Al5P3Sb2 [I-4m2] / PBEsol / volume per atom: 23.6 Å3/atom
In<sub>2</sub>Si<sub>2</sub>O<sub>7</sub> [Fd-3m] / r²SCAN+D3(BJ)-ATM / volume per atom: 9.5 Å3/atom [experiment: In2Si2O7 (C2/m): volume 11.89 Å³/atom (300 K, diffraction)]
Ba<sub>2</sub>Ca<sub>2</sub>Au<sub>4</sub>As<sub>3</sub>P [Cm], at 3 GPa / r²SCAN / volume per atom: 23.3 Å3/atom
HfV<sub>3</sub>Ru<sub>4</sub> [P4/mmm] / MACE-MPA-0 (machine-learned potential) / volume per atom: 14.5 Å3/atom
Ga4As3Bi [P-43m] / MACE-MPA-0 (machine-learned potential) / volume per atom: 26.1 Å3/atom
Ba<sub>2</sub>PtCu [R3m] / SevenNet-0 (machine-learned potential) / volume per atom: 37.0 Å3/atom
ordered Mg<sub>0.5</sub>Cd<sub>0.5</sub>S [R3m], at 1.5 GPa / LDA / volume per atom: 22.7 Å3/atom
InAu2Bi [Pm], at 8 GPa / r²SCAN / volume per atom: 21.2 Å3/atom